Ni2Si3 (space group No. 194) by rMS-RPBEl => volume 13 Å³ per atom
lead tetrachloride (PbCl4) (space group No. 121), at 6 GPa by PBEsol+D3(BJ) => volume 22 Å³ per atom [observed: PbCl4 (C2/c) at ambient pressure: volume = 30.40 Å³/atom (150 K, diffraction)]
ZrAlSe (space group P4/nmm) by r2SCAN meta-GGA => volume 20 Å³ per atom
wurtzite boron phosphide, +0.5% biaxial strain in the (10-10) plane by PBEsol+D3(BJ) => volume 12 Å³ per atom [observed: unstrained BP (F-43m): volume = 11.77 Å³/atom (diffraction)]
Au2Ag3 (space group No. 166) by EAM (force field) => volume 17 Å³ per atom
SrPtF (space group No. 166) by DFT (PBEsol) => volume 20 Å³ per atom
La2GaSi2 (space group No. 71) by DFT-LDA => volume 22 Å³ per atom
Zn4S3Te (space group I-42m) by Stillinger-Weber (force field) => volume 22 Å³ per atom
Ti3Ru (space group No. 71), +2% biaxial strain in the (001) plane by PET-MAD-S 1.6 (machine-learned potential) => volume 16 Å³ per atom
antiperovskite Cr3PtN by DFT (PBEsol) => volume 11 Å³ per atom
Mg2ScGe (space group No. 123) by r2SCAN meta-GGA => volume 19 Å³ per atom
K2TlGaSe6 (space group No. 8) by DFT-LDA => volume 27 Å³ per atom
KAgSe (space group No. 129) by r2SCAN meta-GGA => volume 26 Å³ per atom [observed: volume = 25.84 Å³/atom (diffraction)]
Rb4SnPbAs4 (space group No. 23) by HSE06 hybrid DFT => volume 38 Å³ per atom
LiScPtSn (space group No. 216) by rMS-RPBEl => volume 17 Å³ per atom
ZrMnCoGe (space group No. 216), +1.5% biaxial strain in the (001) plane by SevenNet-0 (machine-learned potential) => volume 14 Å³ per atom
molybdenum monoarsenide (MoAs) (space group No. 187) by DFT (PBEsol) => volume 16 Å³ per atom
SnGe5 (space group No. 8) by DFT (PBEsol) => volume 25 Å³ per atom
In3Al2AsSb4 (space group No. 160), at 2 GPa by HSE12 => volume 30 Å³ per atom
antiperovskite Ti3AlC by BEEF-vdW => volume 15 Å³ per atom
Nb3Se (space group No. 223) by HSE03 => volume 17 Å³ per atom
BaGaAlSe4 (space group No. 125), +0.75% biaxial strain in the (001) plane by MACE-MPA-0 (machine-learned potential) => volume 30 Å³ per atom
InSc3N2As2 (space group No. 156) by r²SCAN+SOC => volume 21 Å³ per atom
Mg2BiS (space group R-3m) by r2SCAN meta-GGA => volume 22 Å³ per atom
Ag4I3Cl (space group No. 221) by DFT (PBEsol) => volume 25 Å³ per atom
Cd2Be4S5Se (space group No. 160) by LDA+U => volume 17 Å³ per atom
TiTaCo2Si2 (space group No. 38) by rev-vdW-DF2 => volume 13 Å³ per atom
Ga3AlPAs3 (space group No. 160), at 6 GPa by HSE06 hybrid DFT => volume 21 Å³ per atom
MgCdSSe (space group No. 156), -1% biaxial strain in the (0001) plane by r2SCAN meta-GGA => volume 25 Å³ per atom
LuIr (space group No. 194), +1.2% uniaxial strain along [0001] by N12 => volume 21 Å³ per atom [observed: unstrained LuIr (Pm-3m): volume = 18.50 Å³/atom (diffraction)]
LaCu2Ga (space group R-3m) by DFT (PBEsol) => volume 19 Å³ per atom
TiCu4Al3 (space group No. 139) by DFT (PBEsol) => volume 13 Å³ per atom